DFT results

With band alignment (HSE06, as a correction to r2SCAN+rVV10), we obtain for the CdAs$_{2}$(100) surface (I4$_{1}$22, no. 98) (against: TiO2) a HSE06 conduction band offset at the most stable surface relative to rutile TiO$_{2}$ of 0.34 eV, a HSE06 valence band offset E$_{v}$(rutile TiO$_{2}$) − E$_{v}$(material) of -2.80 eV and a HSE06 barrier height min(Φ$_{e}$, Φ$_{h}$) from TiO$_{2}$ (rutile) of -2.80 eV. With r2SCAN+rVV10, we obtain for LiRu2Cu (P-3m1) a V/N of 13.5 Å^3/atom. Calculations on the (0001) surface of LuSiO (R-3m) with RPBE yield a nitrogen adsorption energy calculated with the RPBE functional of 3.30 eV. Calculations on DyMg (Pm$\bar{3}$m, no. 221) with r2SCAN meta-GGA (remark: 4f levels left out) yield a theoretical energy band gap of 0.00 eV. With r2SCAN meta-GGA, we obtain for Ti$_{3}$Au$_{2}$C$_{2}$ (R$\bar{3}$m, no. 166) a shear modulus of elasticity of 64 GPa and a modulus of elasticity in tension of 171 GPa. With r2SCAN meta-GGA, we obtain for KBa$_{3}$BiTe$_{2}$ (Cc, no. 9) a density ρ of 5.20 g/cm³, a decomposition energy (negative if stable) of 33 meV per atom and a cohesive energy of 3.55 eV/atom. Calculations on CsCdZn$_{3}$Ga$_{3}$Al$_{2}$Te$_{3}$Se$_{9}$ (P1, no. 1) with HSE06 hybrid DFT yield a theoretical energy band gap of 2.53 eV. With r2SCAN meta-GGA, we obtain for a V$_{Fe}^{0}$ center in FeOsAl$_{4}$ (I4$_{1}$/amd, no. 141) (in the iron-rich limit) a defect formation energy of 1.63 eV. Calculations on the MoReB$_{2}$(110) surface (I4$_{1}$md, no. 109) with r2SCAN meta-GGA yield an E$_{vac}$ − E$_{F}$ of 4.89 eV. With r2SCAN meta-GGA, we obtain for Mg$_{5}$Rh$_{2}$Pd (P4mm, no. 99) a V/N of 16.5 Å^3/atom. Calculations on the Nd$_{4}$SmTbTa$_{2}$N$_{8}$(20$\bar{1}$) surface (C2, no. 5) with RPBE yield a hydrogen adsorption energy calculated with the RPBE functional of -0.43 eV, an oxygen adsorption energy calculated with the RPBE functional of -1.27 eV and a DFT-RPBE ΔΔE_ads(H − O) of 0.84 eV. Calculations on a V$_{Ni}^{0}$ center in CaNiFeO(PO$_{4}$)$_{2}$ (Pnma, no. 62) with r2SCAN+U yield a net moment change per monovacancy (ΔM$_{vac}$) of 2 μ_B. With r2SCAN meta-GGA, we obtain for Hf$_{4}$H (P3m1, no. 156) a V/N of 18.5 Å^3/atom. Calculations on HfGa$_{2}$Al (P$\bar{3}$m1, no. 164) with r2SCAN meta-GGA yield a V/N of 16.7 Å^3/atom. Calculations on CaAl (Cmcm, no. 63) with r2SCAN meta-GGA yield a formation enthalpy of -0.26 eV/atom. With HSE06 hybrid DFT, we obtain for Ca4Ti3O10 (Pbca) a V/N of 11.6 Å^3/atom. With r2SCAN meta-GGA, we obtain for Ni$_{2}$CuAl$_{5}$ (R$\bar{3}$m, no. 166) a bulk modulus of 128 GPa. Calculations on the (1-20) surface of PbCe2ThGe4O16 (P1) with r2SCAN meta-GGA yield an anion-site hydrogen adsorption energy ΔE$_{ads}$ of -2.24 eV. Calculations on the Co$_{17}$Ni$_{12}$(110) surface (I$\bar{4}$3m, no. 217) with r2SCAN meta-GGA yield a ΔE_O* (r2SCAN) of -0.81 eV, a ΔE_C* (r2SCAN) of 2.09 eV and a r²SCAN adsorption energy difference ΔE_C* − ΔE_O* of 2.90 eV. With r2SCAN meta-GGA, we obtain for PdSn$_{2}$ (Cmce, no. 64) a density ρ of 8.68 g/cm³, a decomposition energy (negative if stable) of 5 meV per atom and an electronic DOS g(E$_{F}$) of 0.34 per eV per atom. With r2SCAN meta-GGA, we obtain for ZrReN$_{3}$ (Cmcm, no. 63) a density ρ of 10.11 g/cm³, a decomposition energy (negative if stable) of 70 meV per atom, a cohesive energy of 6.32 eV/atom and an electronic DOS g(E$_{F}$) of 0.44 per eV per atom. Calculations on CuZn$_{23}$Mo$_{7}$TcN$_{32}$ (Cm, no. 8) with r2SCANh yield a formation enthalpy of -0.31 eV/atom. With r2SCAN+rVV10, we obtain for GaSe (C2/m, no. 12) a V/N of 24.7 Å^3/atom. As measured, GaSe (P63/mmc) has a volume of 24.13 Å³/atom (diffraction). Calculations on Ag3Zn8AuSc4O16 (P-3m1) with r2SCAN meta-GGA yield a vertical energy spacing from the valence band edge to the next band below of 0.11 eV, a minimum VB1–VB2 splitting over states near the VBM of 0.05 eV and a depth of the highest opposite-spin valence state below the valence band maximum of 0.00 eV. With r2SCAN+U, we obtain for a V$_{O}^{0}$ center in Na$_{2}$WO$_{4}$ (Fd$\bar{3}$m, no. 227) a net moment change per monovacancy (ΔM$_{vac}$) of 0.00 μ_B. With r2SCAN meta-GGA, we obtain for Ni8OSe15 (Cm) a formation enthalpy of -0.30 eV/atom. Calculations on Pt$_{2}$ZnAl (P4/mmm, no. 123) with r2SCAN meta-GGA yield a shear modulus of elasticity of 82 GPa and a modulus of elasticity in tension of 218 GPa. Calculations on a V$_{Si}^{0}$ center in SrSi$_{6}$N$_{8}$ (Pmn2$_{1}$, no. 31) (in the silicon-rich limit) with r2SCAN meta-GGA yield a defect formation energy of 0.24 eV. Calculations on the Cu$_{3}$Au$_{2}$(112) surface (I4/mmm, no. 139) with r2SCAN+rVV10 yield a surface energy σ of 1.66 J/m2. Experiment gives Cu0.6Au0.4 (alloy) a mean surface energy of 0.93 J/m² (1123 K). With r2SCAN+U, we obtain for V$_{4}$O$_{9}$ (Pbcn, no. 60) a formation enthalpy of -2.37 eV/atom. Calculations on MgO (P63/mmc) with r2SCAN meta-GGA yield a shear modulus of elasticity of 97.6 GPa and a modulus of elasticity in tension of 245 GPa. Experimentally, MgO (Fm-3m) has a shear modulus of 131 GPa and a Young's modulus of 300 GPa (298 K). With r2SCAN meta-GGA, we obtain for BaCu$_{2}$SnS$_{4}$ (Ama2, no. 40) a density ρ of 4.52 g/cm³ and a cohesive energy of 4.08 eV/atom. As measured, BaCu2SnS4 (trigonal, P31) has a density of 4.616 g/cm³ (single crystal, calculated from X-ray cell).